Sr2CoH6 [Fm-3m], (111) surface, 4.3 Å film | PBE | electronic density of states near the Fermi level (within about 0.2 eV) 0.430 states/eV per atom
Al$_{2}$CTe [R3m] | PBEsol | average volume per atom 19 Å³ per atom
ordered Hf$_{0.5}$Zr$_{0.5}$Ge$_{0.5}$Sn$_{0.5}$O$_{4}$ [I$\bar{4}$], neutral interstitial Li atom, 24-atom cell, μ$_{i}$ = μ$_{i}$(pure element) | rev-vdW-DF2 (remark: doubtful: it includes the strain energy of another functional's geometry) | energy of formation 0.7 eV
NbSe$_{2}$ (niobium selenide), neutral Nb vacancy in a sheet, simulation box of 36 atoms | PBE | electronic density of states near the Fermi level (within about 0.4 eV) 0.482 states/eV per atom
SrMg$_{4}$Ti intermetallic [P$\bar{6}$m2] | LDA (remark: doubtful) | electronic density of states near the Fermi level (within about 0.4 eV) 0.941 states/eV per atom
BaCrO2 [P4/mmm], Bi substituting for Cr, 1 in 8 | PBEsol+U | total magnetization of the cell 3 μ_B | maximum spin magnetic moment on a single atom 3.524 μ_B
NbWC (niobium tungsten carbide) [P3m1], (11$\bar{2}$0) surface plane, 6.2 Å thick film | LDA | vacuum work function 3.7 eV
ordered NbWS$_{2.5}$Se$_{1.5}$ [P3m1], Br-on-Se substitution (site 2 of 3), 1 in every 9 substituted | PBE+D3(BJ) (remark: doubtful) | electronic density of states near the Fermi level (within about 0.4 eV) 0.333 states/eV per atom
dhcp K, (10$\bar{1}$0) surface plane, 8.2 Å thick film | PBE | vacuum work function 2.4 eV [experiment: K (bcc, Im-3m): work function 2.3 eV (polycrystal, photoelectric)]
ilmenite-type MnNiO3 [R-3] | PBE (remark: not the ground state) | theoretical largest E$_{g}$ near the Fermi energy 0.234 eV | theoretical highest occupied to lowest unoccupied eigenvalue gap 0.234 eV [experiment: MnNiO3 (rhombohedral, R-3): band gap 2.2 eV (nanostructure, UV-visible absorption)]
WSSe [P3m1], sheet, 2 layers | PBE (remark: doubtful) | electron affinity (EA) 4.7 eV
alpha-Zr, (0001) surface plane, 10.2 Å thick film | optB88-vdW | vacuum work function 3.8 eV [experiment: Zr (P63/mmc): work function 4 eV]
NiIrSi$_{2}$ (nickel iridium silicide) [Pmn2$_{1}$], (100) surface plane, 5.2 Å thick film | MACE-MPA-0 (machine-learned potential) | surface energy σ 1.9 J m⁻²
KCu$_{3}$S$_{2}$ (potassium copper sulfide) [C2/m], (100) surface plane, 6.6 Å thick film | PBEsol | surface energy σ 0.4 J m⁻²
marcasite-type RuP2 [Pnnm], neutral Ru vacancy, 24-atom cell, Ru-rich | MACE-MPA-0 (machine-learned potential) | energy of formation 3.8 eV
ordered Si$_{0.5}$Ge$_{0.5}$C [P$\bar{4}$m2], N-on-C substitution (next to 4 Si), 1 in every 16 substituted | r2SCAN | lattice parameter along the a axis 3.154 Å | cell length c 8.875 Å | ⟨d⟩ from the doped site to its 4 NNs 1.935 Å | change in average atomic volume -0.639 %
ordered MgSi$_{0.5}$Ge$_{0.5}$P$_{2}$ [I$\bar{4}$] | GW (G0W0@PBE) | theoretical energy gap 2.1 eV
cubic RbCdF$_{3}$ [Pm$\bar{3}$m], Sr-on-Rb substitution, 1 in every 8 substituted | r2SCAN (remark: doubtful) | substitution energy E$_{sub}$ -0.5 eV
Cd$_{2}$ZnS$_{2}$Se [P3m1], (11$\bar{2}$0) surface plane, 6.2 Å thick film | HSE06@PBE | electron affinity (EA) 3.9 eV
Te8S [C2], (100) surface, 3.7 Å film | PBEsol | theoretical energy gap 1.0 eV
wurtzite SnC, (11$\bar{2}$0) surface plane, H-terminated 7.1 Å slab | PBEsol | theoretical smallest direct gap 2.588 eV
CoNiGeSi [P21], (100) surface, 9.1 Å film | MACE-MPA-0 (machine-learned potential) | surface energy σ 1.0 J m⁻²
ordered Sc$_{0.5}$In$_{0.25}$Al$_{0.25}$N [Pmmm] | PBEsol | hole conductivity effective mass (directional harmonic mean) 0.329 m₀ | maximum zone-centre phonon frequency ω$_{max}$ of the modelled cell 643.8 cm^-1
rock-salt InN, Zr-on-In substitution, 1 in every 16 substituted | PBE | substitution energy E$_{sub}$ -3.7 eV